the tetragonal Pd2CaAs2 (100) surface [I4/mmm] (d_slab = 8.6 Å) was studied in DFT (LDA), where its work function equals 4.18 eV. Within PBE+D3, the monoclinic AlAg (100) surface [P2/m] (d_slab = 13.5 Å) is found to have a work function of 4.23 eV. A (001) slab of GaAu (approx. thickness 9 Å, La instead of the outermost Ga) was studied in DFT-r2SCAN, where its work function equals 3.57 eV. Within PBE+D3, a Cl atom occupying a S lattice site (Cl_{S}) (next to 2 Ga and 1 In) in a sheet of Ga3In3S2Se4 (doped with 16.7% chlorine) is found to have a work function of 4.08 eV. A 2D form of rhombohedral ZnSnSe2 [R3m] (4 ML) was studied in DFT-HSE06 (remark: doubtful: the step to a band edge, which was taken from another method's bands, may not hold here), where its work function equals 6.75 eV. Within DFT-PBE, the tetragonal Ru2YP2 (100) surface [I4/mmm] (d_slab = 10.0 Å) is found to have a work function of 4.16 eV. Within DFT-PBEsol, the L12 Ag3Mg (111) surface (d_slab = 4.7 Å) is found to have a work function of 4.39 eV. Within DFT-PBEsol, the FeB-type TiSi (100) surface (d_slab = 16.1 Å) is found to have a work function of 2.97 eV. the AlMoB MAB phase (001) surface [Cmcm] (d_slab = 4.6 Å) was studied in DFT (LDA), where its work function equals 4.58 eV. the rhombohedral CuIr (11-20) surface [R-3m] (d_slab = 8.0 Å) was studied in vdW-DF-cx, where its work function equals 4.59 eV. Within DFT-r2SCAN, the monoclinic ZrHfN2 (010) surface [C2/m] (d_slab = 8.1 Å) is found to have a work function of 3.28 eV. A (100) slab of WGeSi (approx. thickness 8 Å, Sn instead of the outermost Ge) was studied in DFT-PBE, where its work function equals 4.53 eV. The (111) surface of K [Im-3m] (12.1 Å film) was studied in DFT-PBE, where its work function equals 2.26 eV. In experiments on K (Im-3m), the work function is 2.3 eV (approximate). Within DFT-PBE, the MnP-type IrSi (001) surface (d_slab = 6.3 Å) is found to have a work function of 4.83 eV. When IrSi (Pnma) is measured, the work function is 5.08 eV (photoemission in UHV). the trigonal InAlGaN3 (11-20) surface [P3m1] (d_slab = 9.1 Å) was studied in DFT-PBEsol, where its work function equals 4.79 eV. the rhombohedral Hf2CO (10-10) surface [R-3m] (d_slab = 4.7 Å) was studied in DFT-PBEsol, where its work function equals 3.86 eV.